F6 Ni1 Pt1 in R-3 by PBEsol+DMFT → calculated electronic band gap 2.8 eV
Br2 I1 Rb1 in R-3m, at the lattice parameters of KIBr2 by GGA-PBEsol → CBM effective mass 0.67 m0
C18H10Cl2O2S2 in P-1, at p = 3 GPa by r2SCAN+D3(BJ) → unit-cell parameter a 3.566 Å, b-axis length 8.412 Å, lattice constant c 10.92 Å, theoretical density 2.006 g/cc, mean NN distance 1.263 Å, shortest C–neighbor distance in the first coordination shell 1.076 Å; vs experimental value: C18H10Cl2O2S2 (P-1): a = 3.861, b = 8.825, c = 11.232 Å (single crystal, 130 K, single-crystal X-ray diffraction, on the paper's own axes)
La1 Lu1 Mg1 O4 in Aem2 by GGA-PBEsol → heat of formation -3.2 eV per atom
Al3 Ba2 Cd4 Mg1 in P-4m2 by GGA-PBEsol → bulk modulus B0 46 GPa
Re6 Si1 V5 in Cmmm by OFR2 (remark: doubtful: it includes the strain energy of another functional's geometry) → heat of formation -0.4 eV per atom
Hg3 Pb2 Rb2 S8 in P-1 by GGA-PBEsol (remark: doubtful) → direction-averaged optical dielectric constant 7.831, static refractive index n(0) averaged over directions 2.798
SnBrI in Pnma by GW (G0W0@HSE06) → calculated electronic band gap 3.6 eV
alpha-TeVO4 in P21/c, +1.5% (100) biaxial strain, out-of-plane dimension fixed by r2SCAN meta-GGA → magnetic moment per atom 0.2 μ_B/atom
Fe2 Pd2 Pt3 in C2/m, up-up-down magnetic order by GGA-PBEsol → maximum local spin moment 3.007 Bohr magnetons, relative energy ΔE (FM start = 0) 154.0 meV per Fe atom, density of electronic states g(E) within roughly 0.4 eV on either side of the Fermi level 1.255 states/eV per atom, spin polarisation of the electronic states near the Fermi level -3.44 %
La2 Ni2 O7 in Fd-3m by HISS → CBM effective mass 0.78 m0
Ag3 Au2 in R-3m by GGA-PBEsol → volume 17 Å³/atom
Br4 Cs2 H2 S1 in I4/mmm by HSE06 hybrid DFT → heat of formation -0.5 eV per atom
H3GaNF3 in Aem2 by WC → volume 9 Å³/atom; vs experimental value: volume = 9.14 Å³/atom (diffraction)
SiO2 in P21/c, -2% biaxial strain in the (001) plane by SevenNet-0+D3(BJ) (machine-learned potential) (remark: doubtful) → volume 15 Å³/atom; vs experimental value: unstrained SiO2 (P3221): volume = 12.55 Å³/atom (diffraction)
C3 Mo1 Ta1 Ti1 in C2 by GGA-PBEsol → density of electronic states g(E) within roughly 0.4 eV on either side of the Fermi level 0.387 states/eV per atom
B1 Ni4 Y1 in P6/mmm, at p = 5 GPa by DFT-LDA → calculated electronic band gap 0.0 eV; vs experimental value: B1 Ni4 Y1 (P6/mmm) at ambient pressure: band gap = 0 eV (a metal, no gap)
ordered Al0.25In0.75S in C2/m, 0% unlike-species pairs, Cm ordering by HSE06 hybrid DFT → calculated electronic band gap 2.1 eV
Ag3BiSe4 in I-42m, +2.4% biaxial strain in the (001) plane by r2SCAN meta-GGA → density of electronic states g(E) within roughly 0.2 eV on either side of the Fermi level 0.529 states/eV per atom, strain energy 2.634 meV/atom, average of the two in-plane principal stresses (tension taken as positive) 0.592 GPa
Li1 Na1 Nb2 Te4 in P-3m1, at the lattice parameters of NaLiNb2Se4 by mBEEF → calculated minimum direct band gap 1.416 eV
As1 Br1 H4 in P4/nmm by EV93 → CBM effective mass 0.70 m0
Cl2 P1 in P-1 by vdW-DF-C09 → bulk modulus B0 15 GPa
alpha-CF4, at p = 2 GPa by DFT-LDA → calculated minimum direct band gap 9.966 eV
MnCo2Zn in R-3m by GGA-PBEsol (remark: not the ground state; doubtful) → magnetic moment per atom 0.0 μ_B/atom